Fe$_4$AsP in No. 99 | SevenNet-0 (machine-learned potential) | volume 12.0 Å³ per atom
ZrHfO4 in P-4m2 | MACE-MPA-0 (machine-learned potential) | volume 11.5 Å³ per atom
α-Bi2O3 in P21/c, -3% biaxial strain in the (010) plane | CHGNet 0.3.0+D3(BJ) (machine-learned potential) (remark: doubtful: it relaxed to a cell whose proportions differ from the given one's by over 8%) | volume 15.7 Å³ per atom [experiment: unstrained Bi2O3 (P21/c): volume 16.47 Å³/atom (diffraction)]
Ni-Au-Sn compound NiAuSn$_8$ in No. 21 | MACE-MPA-0 (machine-learned potential) | volume 24.7 Å³ per atom
Zr-Ag-Cu compound Zr$_4$AgCu in No. 12 | r²SCAN | volume 20.3 Å³ per atom
InGaS$_2$ (indium gallium sulfide) in No. 123 | GGA-PBE | volume 20.9 Å³ per atom
ReS8TaW2 in #10 | rev-vdW-DF2 | volume 18.0 Å³ per atom
NiCd$_2$ZnSe$_4$ (nickel cadmium zinc selenide) in No. 6 | GGA-PBE | volume 25.6 Å³ per atom
LuB$_4$ (lutetium boride) in No. 127 | LDA | volume 9.4 Å³ per atom
BiAlS$_3$ (bismuth aluminum sulfide) in No. 161, at p = 1.5 GPa | GGA-PBEsol | volume 20.5 Å³ per atom
Mo2PtAg in Pmm2 | LDA | volume 15.0 Å³ per atom
AlGaPSb in No. 160 | r²SCAN | volume 24.5 Å³ per atom
Au-Ag-Cu-Sn compound Au$_3$AgCu$_4$Sn$_4$ in No. 38 | SevenNet-l3i5 (machine-learned potential) | volume 18.8 Å³ per atom
HfZrTiO$_6$ (hafnium zirconium titanium oxide) in No. 44 | MACE-MPA-0 (machine-learned potential) | volume 10.6 Å³ per atom
Ba$_2$Ag$_2$PBi in No. 187 | GGA-PBEsol | volume 28.7 Å³ per atom
SnGe$_5$Si$_2$ in No. 156, ordered P3m1 structure with 10% unlike-atom pairs | SCAN | volume 23.5 Å³ per atom